Sr₂Cd₃ in Cmcm, no. 63
functional: r²SCAN
shear modulus: 12 GPa
Young's modulus: 33 GPa

In2Te3 in Cc
functional: r2SCAN+rVV10
volume: 36.1 Å³ per atom
expt.: In2Te3 (F-43m): volume 35.18 Å³/atom (diffraction)

GdLuO3 in Pnma
functional: r²SCAN
formation energy: -3.75 eV per atom

BaMn23F48 in P1
functional: r2SCAN+U
largest atomic moment: 4.28 μB
magnetisation: 0.06 T
lead of parallel spins over the best other order: -17 meV per magnetic atom